DFT results

compound, space group, system, measured, method, remark, result
ordered SrS0.5Te0.5, P4/mmm, -, -, PET-OMAD-S+D3(BJ) (machine-learned potential), without LO-TO splitting, highest zone-center phonon 183 cm⁻¹
AuLaSe2, C2/m, -, -, HSE06, -, calculated band gap 1.88 eV
NbIrAgPt, Pmmm, on the lattice of NbIrRhPt, -, WC, -, density of states within about 0.2 eV of the Fermi level 1.060 states/eV per atom; mean Fermi velocity 2.959 10⁵ m/s
tetragonal CuSrO2, -, -, "CuSrO2 (Cmcm): highest zone-centre phonon = 580 cm⁻¹ (single crystal, polarized far-infrared reflectivity fit)", r²SCAN, without LO-TO splitting, highest zone-center phonon 515 cm⁻¹